DFT results

rock-salt titanium nitride; HSEsol; a-axis length 4.180 Å; vs measured: a = 4.22 Å
vysotskite (PdS) [P42/m]; hybrid DFT (HSE06); formation energy -0.53 eV per atom; vs measured: formation enthalpy = -75 kJ/mol (298 K, thermochemical tables)
lithium metasilicate (Li₂SiO₃) [No. 36]; BLYP; formation energy -2.67 eV per atom; vs measured: formation enthalpy = -1649.5 kJ/mol (orthorhombic, 298.15 K)
K₃Cu₃Th₂S₇ [No. 63]; DFT (r2SCAN); atomic volume 23.7 Å³/atom; vs measured: K3Cu3Th2S7 (Pbcn): volume = 23.32 Å³/atom (273 K, diffraction)
Cs2MgSn3Se8 [P212121]; revPBE+D3; atomic volume 32.5 Å³/atom; vs measured: volume = 33.29 Å³/atom (293 K, diffraction)
zinc-blende CdS [F-43m]; r2SCAN+D3; bulk modulus B_0 63 GPa; vs measured: CdS (P63mc): bulk modulus = 59 GPa
K3Cr2P3S12 [P21/c]; vdW-DF-cx (remark: it relaxed far from the starting structure); formation energy -0.73 eV per atom
calcite-type iron carbonate; vdW-DF-cx; a-axis length 4.676 Å; lattice parameter c 15.047 Å; vs measured: a = 4.689, c = 15.373 Å (diffraction)